First-principles data

formula, symmetry, case, functional, volume per atom [Å3/atom], observed
magnesite (MgCO3), R-3c, -0.5% biaxial strain in the (0001) plane, PBE+D4, 9.6, unstrained MgCO3 (R-3c): volume = 9.29 Å³/atom (diffraction)
wurtzite ZnS, P63mc, started as wurtzite, Stillinger-Weber (force field), 19.7, volume = 19.81 Å³/atom (diffraction)
KLiTe, "P4/nmm, no. 129", -, PBEsol, 29.1, volume = 30.12 Å³/atom (diffraction)
NiIn2, "I4/mcm, no. 140", -, r²SCAN, 18.6, -
CaHg2, "P6/mmm, no. 191", -, MS2, 25.0, -
Sr2PdO3, "Immm, no. 71", -, r²SCAN, 15.1, volume = 15.05 Å³/atom (diffraction)
rock salt HfC, -, -, r²SCAN, 12.6, -
6H-SiC, -, +1.6% equibiaxial strain in (11-20), GFN1-xTB (tight binding), 11.6, "unstrained SiC (6-layer polytype, P63mc): volume = 10.36 Å³/atom (diffraction)"